Calculated properties

IrTiO4 in No. 65, (0 1 0) face, 13.0 Å film
functional: DFT-LDA
theoretical bandgap: 0.00 eV

Sn2Ge2SeS3, two-dimensional structure
functional: PBE0@PBE
theoretical bandgap: 1.81 eV

MgZn3O4 in P3m1
functional: HSE06@PBE
theoretical bandgap: 2.99 eV
measured: MgZn3O4 (alloy, P63mc): band gap 3.83 eV (film, optical absorption)

Ta3CN2 in No. 38
functional: GGA-PBEsol
theoretical bandgap: 0.00 eV

lithium bromide (LiBr), (001)-oriented film, about 14 Å thick
functional: GGA-PBE
theoretical bandgap: 5.03 eV

SnSi2Ge in No. 156
functional: optB88-vdW
theoretical bandgap: 0.00 eV

CdZn2O3 in Imm2
functional: PBE0@PBE
theoretical bandgap: 2.36 eV

VTiSi4 in No. 13
functional: r2SCAN+rVV10
theoretical bandgap: 0.00 eV

zinc telluride (ZnTe), (1 1 0) face, 8.6 Å film
functional: HSE06 hybrid DFT
theoretical bandgap: 2.73 eV
measured: bulk ZnTe (cubic, F-43m): band gap 2.2 eV (298 K)

GaAlIn2O6 in No. 146
functional: HSE06 hybrid DFT
theoretical bandgap: 3.83 eV

YF3 in Pnma, (010) surface, 3.5 Å film
functional: GGA-PBE
theoretical bandgap: 6.81 eV

LaYAl2O6 in R32
functional: HSE06@PBE
theoretical bandgap: 6.68 eV

Zn6TeSO4 in No. 8
functional: HSE06@PBE
theoretical bandgap: 1.89 eV

Hg4CdSe4Te in No. 44, (0 1 0) face, 9.0 Å film
functional: GGA-PBE
theoretical bandgap: 0.57 eV

CdI2-type magnesium iodide, two-dimensional structure, 4 layers
functional: r2SCAN+D3(BJ)
theoretical bandgap: 4.21 eV

tetragonal silver niobium oxide
functional: DFT-LDA
theoretical bandgap: 0.67 eV
measured: AgNbO3 (phase not stated): band gap 2.86 eV

dibarium silicide (Ba2Si) in No. 225
functional: HSE06 hybrid DFT
theoretical bandgap: 0.40 eV

bismuth(III) selenide (Bi2Se3), two-dimensional structure
functional: HSE06 hybrid DFT
theoretical bandgap: 1.49 eV

In2PBr in Pmn21, sheet, 1 layer
functional: HSE06@PBE
theoretical bandgap: 0.64 eV

B3 beryllium sulphide
functional: GW (G0W0@PBEsol)
theoretical bandgap: 4.39 eV
measured: band gap 5.5 eV

HgK2O2 in No. 139, (1 0 0) face, 3.9 Å film
functional: GGA-PBEsol
theoretical bandgap: 1.91 eV

InGaSeTe in R3m
functional: GGA-PBEsol
theoretical bandgap: 0.44 eV

Mg2SSe in No. 115
functional: HSE06 hybrid DFT
theoretical bandgap: 3.85 eV

sodium niobium oxide (NaNbO3), (10-11)-oriented film, about 9 Å thick
functional: HSE06@PBE
theoretical bandgap: 5.74 eV

AlGa3In2As6 in No. 8
functional: DFT-LDA
theoretical bandgap: 0.23 eV

SnPbSeS in No. 5
functional: rev-vdW-DF2
theoretical bandgap: 0.00 eV

zinc blende gallium(III) nitride in No. 216, (1 1 0) face, 7.9 Å film
functional: PBE0@PBE
theoretical bandgap: 3.58 eV
measured: bulk GaN (zincblende, F-43m): band gap 3.3 eV (0 K)

ZnSnAsP in Cc, (010) surface, 4.1 Å film
functional: WC
theoretical bandgap: 1.05 eV

GeBi2Te4 in No. 166, two-dimensional structure, 2 layers
functional: HSE06 hybrid DFT
theoretical bandgap: 0.98 eV
measured: bulk GeBi2Te4 (R-3m): band gap 0.23 eV

Ga7AsP3Sb3 in No. 146
functional: GGA-PBEsol
theoretical bandgap: 0.37 eV

InGaAlP3 in P3m1, (11-20) surface, 5.9 Å film
functional: DFT-LDA
theoretical bandgap: 0.50 eV

FeScCl6 in No. 146, two-dimensional structure, 2 layers
functional: HSEsol
theoretical bandgap: 3.04 eV